{"compound": "GeIr2O5", "space_group": "Pmc2_1, No. 26", "method": "r²SCAN", "formation energy per atom [eV/atom]": -0.93}
{"compound": "La4Co5Ru", "space_group": "C2/m", "method": "GGA-PBEsol", "shear elastic modulus [GPa]": 18, "Young's modulus of elasticity [GPa]": 51}
{"compound": "ThSi (thorium monosilicide)", "space_group": "Cmcm, No. 63", "method": "r²SCAN", "volume per atom [Å^3/atom]": 24.4, "experiment": "ThSi (Pnma): volume 24.08 Å³/atom (diffraction)"}
{"compound": "B13As3", "space_group": "P1, No. 1", "method": "r²SCAN+rVV10", "ρ_calc [g/cc]": 3.85, "energy relative to the most stable decomposition products [meV per atom]": 93, "atomisation energy per atom [eV/atom]": 5.80}
{"compound": "Ti9PbSi2C6", "space_group": "P63/mcm", "method": "r²SCAN", "shear elastic modulus [GPa]": 127.6, "Young's modulus of elasticity [GPa]": 310}
{"compound": "PaNiAg4", "space_group": "P4/nmm, No. 129", "method": "r²SCAN", "ρ_calc [g/cc]": 11.34, "energy relative to the most stable decomposition products [meV per atom]": 83, "atomisation energy per atom [eV/atom]": 3.78, "Fermi-level density of states [per eV per atom]": 0.56}
{"compound": "SmRu2Al2B", "space_group": "P4/mmm, No. 123", "method": "r²SCAN", "formation energy per atom [eV/atom]": -0.70}
{"compound": "MnSi", "space_group": "P21/c", "system": "(012) surface", "method": "r²SCAN", "work function [eV]": 4.45}
{"compound": "PbCuO2", "space_group": "Imma, No. 74", "method": "r²SCAN", "ρ_calc [g/cc]": 8.87, "energy relative to the most stable decomposition products [meV per atom]": 37, "atomisation energy per atom [eV/atom]": 4.07}
{"compound": "CrFe3NiAl5", "space_group": "P4mm, No. 99", "method": "r²SCAN", "remark": "the magnetic order is undecided", "largest local moment [μB]": 3.35, "volume magnetization μ_0M [T]": 0.07, "abs((N_↑ − N_↓)/(N_↑ + N_↓)) at E_F [%]": 3, "energy of the lowest non-ferromagnetic order relative to the ferromagnetic state [meV per magnetic atom]": -93}
{"compound": "VAs2O6", "space_group": "P-31m, No. 162", "method": "r²SCAN+U", "K_0 [GPa]": 166}
{"compound": "MgNi4S5", "space_group": "Amm2, No. 38", "method": "r²SCAN+rVV10", "calculated bandgap [eV]": 0.00}